DFT results

According to r²SCAN+rVV10, a nanosheet of β-InSe (1 layer) has an electron affinity (EA) of 4.22 eV. As measured, InSe (layered, R3m) has an electron affinity of 4.45 eV (few layers).